Simulation summary

rock-salt RbCl / HSEsol / calculated direct band gap: 6.022 eV; vs experimental value: band gap = 8.3 eV
PbTiSr2O6 (space group P4/mmm, tetragonal) / SevenNet-l3i5 (machine-learned potential) / volume per atom: 14 Å^3/atom
ScH2F (space group P4/mmm) / PW91 / formation energy from the elements: -1.6 eV atom⁻¹
Ge2As2Te5 (space group P-3m1, trigonal), +0.8% biaxial strain parallel to (0001) / HSE06@PBE / calculated band-gap energy: 0.4 eV
TiSiC2 (space group P63mc, hexagonal), constrained to the HfSiC2 lattice / PBE0 / calculated band-gap energy: 2.6 eV
NbMo (space group R-3m) / PBEsol / volume per atom: 17 Å^3/atom
TiO2 (space group C2221) / revPBE / volume per atom: 25 Å^3/atom; vs experimental value: TiO2 (P42/mnm): volume = 10.38 Å³/atom (diffraction)
Al2PAs (space group R3m, rhombohedral) / PBE+D4 / calculated band-gap energy: 1.4 eV
EuClBr (space group Pnma, orthorhombic) / PBE+U / lattice parameter a: 7.918 Å / length of lattice vector b: 4.614 Å / c: 9.169 Å
VNbSm2O8 (space group I-4, tetragonal) / SevenNet-0 (machine-learned potential) (remark: without LO-TO splitting) / highest-frequency Γ mode without LO–TO splitting: 785 cm-1
Mo4Ag (space group Fmmm) / optB88-vdW / calculated band-gap energy: 0.0 eV
Ta10Ge5Si (space group Fmm2, orthorhombic), -1.2% biaxial strain parallel to (001) / PBEsol / density of electronic states g(E) within roughly 0.4 eV on either side of the Fermi level: 0.369 states/eV per atom / strain energy: 6.163 meV/atom / average in-plane stress (tensile positive): -5.065 GPa